DFT results

Compound, Space group, Case, Method, Volume per atom [Å³/atom], observed
CuSbS2O8, "Pm, #6", -, MACE-MPA-0 (machine-learned potential), 14, -
SnSiO3, "Amm2, #38", -, LDA, 13, -
BiVLi2O6, "R3, #146", +1% biaxial strain in the (0001) plane, PET-OMAD-S (machine-learned potential), 11, -
Mo2SnWTe8, "P3m1, #156", -, rev-vdW-DF2, 27, -
ZrSiO4, P-3m1, -, GGA-PBE, 23, ZrSiO4 (I41/amd): volume 10.88 Å³/atom (diffraction)
In4BAs2Sb3, Cm, -, PBE+D3(BJ), 29, -
rock-salt NaCl, Fm-3m, -, PBEsol+SOC, 22, "volume 21.99 Å³/atom (293 K, diffraction)"
ordered Ta0.5Nb0.5N, "Pmm2, #25", at 1.5 GPa, GGA-PBE, 11, -
HfZrO4, P-4m2, -1.5% biaxial strain in the (001) plane, PET-OMat-S (machine-learned potential), 11, -
Mo3Ta3N4, "P4mm, #99", -, GGA-PBEsol, 11, -
PbLa3, "Pm-3m, #221", -, r²SCAN, 33, -
IrRuGeSi, "P4mm, #99", -, LAK, 14, -
CsMnP, P4/nmm, spins alternating (100) planes, GGA-PBEsol, 31, CsMnP (P4/nmm): volume 26.67 Å³/atom (diffraction)
Sn2CuAg5, "Pm, #6", -3.6% uniaxial strain along [001], r²SCAN, 18, -
Ge3Si2C, Imm2, +1.5% uniaxial strain along [001], GFN1-xTB (tight binding), 19, -
Ta2SnMgO8, "Amm2, #38", +0.5% biaxial strain in the (010) plane, GGA-PBE, 14, -
TiWO4, "I-4m2, #119", +2% biaxial strain in the (001) plane, PBEsol+U, 11, -
In3Co2Dy12, "I4/mmm, #139", -, GGA-PBE, 27, -
wurtzite AlP, P63mc, -, WC, 20, -
CuAl3, Cmmm, -, GGA-PBEsol, 15, -
CsBiO2, P4mm, -, LDA, 21, -
Al2CuRh, "P4/mmm, #123", -, LDA, 13, -
Ti, "P6/mmm, #191", -, GGA-PBE, 17, Ti (P63/mmc): volume 17.66 Å³/atom (diffraction)
rutile MgF2, "P42/mnm, #136", -, PET-OMAD-S (machine-learned potential), 11, volume 10.87 Å³/atom (diffraction)